Computed values

compound & symmetry & case & theory & remark & compression modulus [GPa] & measured \\
\hline
Sc$_{4}$FeZn$_{3}$ & P4/mmm, #123 & - & DFT (r2SCAN) & - & 91 & - \\
LiAgAl2Se4 & I-42m & - & PET-MAD-S 1.6 (machine-learned potential) & - & 48 & - \\
Ta$_{2}$Ti$_{3}$ & C2/m, #12 & - & MACE-MPA-0 (machine-learned potential) & doubtful: it relaxed to a cell whose proportions differ from the given one's by over 8% & 131 & - \\
MgTi$_{3}$N & Pm$\bar{3}$m, #221 & - & DFT (PBEsol) & - & 150 & - \\
B$_{3}$N$_{2}$As & R32, #155 & - & r²SCAN+rVV10 & - & 57 & - \\
TaCu & Pm-3m & - & DFT (PBEsol) & - & 205 & - \\
MgPd$_{2}$Ga & Fm$\bar{3}$m, #225 & - & PET-OMat-S (machine-learned potential) & - & 116 & - \\
Sr$_{3}$PbH$_{2}$ & Cmcm, #63 & lattice parameters set to Ca$_{3}$PbH$_{2}$ values & hybrid DFT (HSE06) & - & 58 & - \\
ZrMoCN & R3m & - & PET-MAD-S 1.6 (machine-learned potential) & - & 265 & - \\
RuIr$_{3}$ & Pm$\bar{3}$m, #221 & - & PET-OMat-S (machine-learned potential) & - & 326 & Ir0.75Ru0.25 (alloy, Fm-3m): bulk modulus = 332 GPa (X-ray diffraction in a diamond anvil cell) \\
Ti3AuIn2 & P4/mmm & - & DFT (PBEsol) & - & 121 & - \\
NaInAs & C2/m, #12 & - & PET-MAD-S 1.6 (machine-learned potential) & - & 33 & - \\
YCu$_{2}$AlGa & I4mm, #107 & - & SevenNet-l3i5 (machine-learned potential) & - & 85 & - \\
Sc$_{3}$Ni$_{4}$Zn$_{2}$ & C2/m, #12 & - & PET-OMat-S (machine-learned potential) & - & 105 & - \\
Sr$_{3}$Mg$_{2}$Li$_{2}$As$_{4}$ & P$\bar{3}$m1, #164 & - & PET-OMat-S+D3(BJ) (machine-learned potential) & - & 47 & - \\
YAg$_{5}$ & C2/m, #12 & - & DFT (r2SCAN) & - & 80 & - \\
Sn$_{2}$SiSSe$_{5}$ & P3m1, #156 & lattice parameters set to Sn$_{2}$GeSSe$_{5}$ values & rVV10 & - & 33 & - \\
MgZnLa2Sn2 & Immm & - & hybrid DFT (HSE06) & - & 56 & - \\
Sr2InBiO2Te3 & Cm & - & SevenNet-l3i5 (machine-learned potential) & - & 34 & - \\
Br₆Tl₂W & No. 225 & - & DFT (PBEsol) & - & 21 & - \\
Fe7Pt & I4/mmm & - & SevenNet-0 (machine-learned potential) & - & 205 & - \\
Rb$_{4}$KI$_{5}$ & Immm, #71 & - & DFT (r2SCAN) & - & 11 & - \\
CdMg2ZnS4 & P3m1 & - & SevenNet-l3i5 (machine-learned potential) & - & 57 & - \\
Na$_{3}$ClBr$_{2}$ & P$\bar{3}$m1, #164 & - & DFT-LDA & - & 28 & - \\